With r²SCAN+D3(BJ), we obtain for NbWSe₄ in P3̄m1 ((0001) in-plane biaxial strain of -2.4%) a cell volume per atom of 20.4 Å³/atom.
With DFT-PBE, we obtain for Mn3Ga in P21/m a cell volume per atom of 12.4 Å³/atom.
Calculations on Ti4Si3Ge in P2/m with PET-MAD-S 1.6 (machine-learned potential) yield a cell volume per atom of 14.9 Å³/atom.
Calculations on ordered W₀.₅Mo₀.₅O₃ in Cmcm with SevenNet-l3i5 (machine-learned potential) yield a cell volume per atom of 14.6 Å³/atom.
With SCAN, we obtain for cubic CdS in F4̄3m a cell volume per atom of 25.3 Å³/atom. In experiments on it, the volume is 24.81 Å³/atom (diffraction).
Calculations on Hf₂TiMoC₄ in C2/m ([010] axis strained uniaxially by -1%) with PET-OMAD-S (machine-learned potential) yield a cell volume per atom of 11.0 Å³/atom.
With DFT-PBE, we obtain for B2 MnHg ((111) in-plane biaxial strain of +3%) a cell volume per atom of 19.0 Å³/atom. Measurements on unstrained MnHg (Pm-3m) find a volume of 18.21 Å³/atom (diffraction).
Calculations on Pd₃Hg in Pm3̄m with MACE-MPA-0 (machine-learned potential) yield a cell volume per atom of 16.8 Å³/atom.
With DFT-PBEsol, we obtain for zinc-blende ZnS in F-43m a cell volume per atom of 19.2 Å³/atom. Experiment gives ZnS (F-43m) a volume of 19.78 Å³/atom (diffraction).
Calculations on Si2GeO6 in C222 (-1% uniaxial strain along [100]) with PBEsol+D3 yield a cell volume per atom of 14.4 Å³/atom.
Calculations on Sn₃PbSeS₃ in P4/mmm with DFT-PBEsol yield a cell volume per atom of 24.9 Å³/atom.
With DFT-PBEsol, we obtain for SrGa₂As₂ in P2₁/c ((001) in-plane biaxial strain of -2%) a cell volume per atom of 23.0 Å³/atom.
With DFT-PBE, we obtain for Ca₂Co₁₀Bi₃ in R3m a cell volume per atom of 15.8 Å³/atom.
Calculations on SnSSe in P3m1 with PBE+D3(BJ) yield a cell volume per atom of 24.1 Å³/atom.
With PET-MAD-S 1.6 (machine-learned potential), we obtain for ZnSiCl₆ in R3̄ a cell volume per atom of 20.4 Å³/atom.
Calculations on YNbO₄ in P4̄m2 (under 10 GPa pressure) with DFT (LDA) yield a cell volume per atom of 10.6 Å³/atom. Experimentally, YNbO4 (C2/c) at ambient pressure has a volume of 12.36 Å³/atom (diffraction).
Calculations on Ag₃CuAl₈ in C222 with DFT-PBE yield a cell volume per atom of 17.2 Å³/atom.
Calculations on Gd₃Pt₄Al₂Ge₂ in Cmcm with PBE+U yield a cell volume per atom of 20.4 Å³/atom.
Calculations on ZnZr₂ in I4/mmm with DFT-PBEsol yield a cell volume per atom of 19.7 Å³/atom.
Calculations on Co₂PtCu₄ in R3m with MACE-MPA-0 (machine-learned potential) yield a cell volume per atom of 12.5 Å³/atom.
Calculations on ordered Ga₀.₅Al₁.₅O₃ in R3̄ ([0001] axis strained uniaxially by +3%) with DFT-PBEsol yield a cell volume per atom of 9.6 Å³/atom.
With GFN1-xTB (tight binding), we obtain for GaAl3As4 in Cm a cell volume per atom of 22.2 Å³/atom.
With SevenNet-0 (machine-learned potential), we obtain for Ga₂Al₂SnO₈ in C2/m ((001) in-plane biaxial strain of +1%) a cell volume per atom of 11.5 Å³/atom.
With DFT-r2SCAN, we obtain for Sr₂ZrNbO₆ in P4/mmm (input structure in space group P4/mmm) a cell volume per atom of 13.7 Å³/atom.
Calculations on Ga3AsSb2 in Imm2 (+2.4% biaxial strain in the (001) plane) with PBE+D3(BJ) yield a cell volume per atom of 27.9 Å³/atom.
Calculations on AgSnF6 in P-1 with DFT-PBEsol yield a cell volume per atom of 13.8 Å³/atom. When it is measured, the volume is 14.73 Å³/atom (diffraction).
With PBE+D3(BJ), we obtain for TaNbSSe₃ in P3m1 ((0001) in-plane biaxial strain of -1.5%) a cell volume per atom of 19.8 Å³/atom.
With DFT-PBE, we obtain for ordered Ga₀.₅Al₀.₅P in P3m1 (under 1 GPa pressure) a cell volume per atom of 20.6 Å³/atom.
Calculations on In2ScBN4 in Cm with DFT (LDA) yield a cell volume per atom of 12.2 Å³/atom.
Calculations on BaAl₂TiO₆ in P4/mmm with PET-OMat-S (machine-learned potential) yield a cell volume per atom of 10.6 Å³/atom.
With AM05, we obtain for TiN ((001) in-plane biaxial strain of +1.5%) a cell volume per atom of 9.6 Å³/atom. Experiment gives unstrained TiN (Fm-3m) a volume of 9.49 Å³/atom (diffraction).
With DFT-PBEsol, we obtain for Ru₂PtNi in P6̄m2 a cell volume per atom of 13.2 Å³/atom.